First-principles data

## Heusler Ni2TiIn
HSEsol results
lattice constant a: 6.002 Å
experiment: a = 6.099 Å (Cu2MnAl type)

## B1 lead monosulfide
RPBE results
lattice constant a: 6.083 Å
experiment: a = 5.936 Å (cubic, 299 K)

## Pb2Nb2O3(SeO3)4 in C2/c, No. 15
HSE06 results
lattice constant a: 26.674 Å
lattice constant b: 7.141 Å
lattice constant c: 7.751 Å
cell angle β: 94.52 degrees

## spinel CoCr2O4 in Fd-3m
LAK results
lattice constant a: 8.409 Å
experiment: a = 8.332 Å (spinel, X-ray diffraction)

## C15 HfMo2
r2SCAN results
lattice constant a: 7.543 Å
experiment: a = 7.56 Å (C15 Cu2Mg type)

## frohbergite (iron ditelluride)
r2SCAN-L results
lattice constant a: 5.272 Å
lattice constant b: 6.268 Å
lattice constant c: 3.891 Å
experiment: a = 5.29, b = 6.27, c = 3.86 Å (on the paper's own axes)

## C40 VSi2 in P6422
PBEsol results
lattice constant a: 4.523 Å
lattice constant c: 6.319 Å
experiment: a = 4.56, c = 6.36 Å (C40)

## thallium bismuth disulfide in R-3m, No. 166
MS2 results
lattice constant a: 4.098 Å
lattice constant c: 22.168 Å
experiment: a = 4.15 Å (rhombohedral)

## cubic Laves phase LaAl2 in Fd-3m
r2SCAN+D3 results
lattice constant a: 8.084 Å
experiment: a = 8.16 Å (C15 (Cu2Mg type))

## RbBiGeS4 in P21/c, No. 14
revPBE+D3 results
lattice constant a: 6.491 Å
lattice constant b: 6.699 Å
lattice constant c: 18.028 Å
cell angle β: 109.29 degrees

## wurtzite-stannite copper cadmium germanium sulfide
rVV10 results
lattice constant a: 7.806 Å
lattice constant b: 6.637 Å
lattice constant c: 6.388 Å
experiment: a = 7.692, b = 6.555, c = 6.299 Å (diffraction, on the paper's own axes)

## HoPt3 in Pm-3m, No. 221
PBEsol results
lattice constant a: 4.047 Å
experiment: a = 4.058 Å (diffraction)

## KTP-type thallium titanyl phosphate
r2SCAN0 results
lattice constant a: 12.890 Å
lattice constant b: 6.473 Å
lattice constant c: 10.486 Å
experiment: a = 12.906, b = 6.468, c = 10.519 Å (293 K, diffraction, on the paper's own axes)

## marcasite-type ruthenium diphosphide
PBE results
lattice constant a: 5.140 Å
experiment: a = 5.117, b = 5.891, c = 2.871 Å (diffraction, on the paper's own axes)

## Ba2In2Se5 in Pbca, No. 61
PBE results
lattice constant a: 12.489 Å
lattice constant b: 13.862 Å
lattice constant c: 13.422 Å
experiment: a = 12.225, b = 13.657, c = 13.182 Å (diffraction, on the paper's own axes)

## Ba4Ge3S9Cl2 in P63, No. 173
HSE06 results
lattice constant a: 9.901 Å
lattice constant c: 12.196 Å
experiment: a = 9.82, c = 12.054 Å (293 K, diffraction)